Compound; Space group; experimental value; Theory; Remark; Result
C₅H₈O₃; C2/c, No. 15; volume 8.71 Å³/atom (100 K, diffraction); rVV10; -; volume per atom 8 Å^3/atom
CeNiSi; I4₁md, No. 109; -; HISS; -; mean density of states in a window of roughly ±0.2 eV centred on E_F 0.600 states/eV per atom
CdSe₂Te; C2/m, No. 12; -; r2SCAN+D3(BJ); -; Debye temperature derived from elastic moduli 211.8 K
BaFeLaO₆Sr; F4̄3m, No. 216; -; TM; not the ground state; volume per atom 14 Å^3/atom
Zr3V2C3N2; I4/mmm; -; r²SCAN; -; mean density of states in a window of roughly ±0.2 eV centred on E_F 0.500 states/eV per atom
sodium tin trichloride (NaSnCl₃); Pm, No. 6; -; HSE06; -; "mass density 2.453 g/cm³; mean NN distance 2.676 Å; a-axis lattice constant 5.684 Å; b 4.319 Å; c 7.061 Å; lattice angle β of the conventional cell 104.4 °"
Au₉CuZn₂; Cmmm, No. 65; -; HSE06; -; calculated E_gap 0.0 eV
AlMn₂; I4/mmm, No. 139; -; MACE-MPA-0 (machine-learned potential); -; incompressibility 150 GPa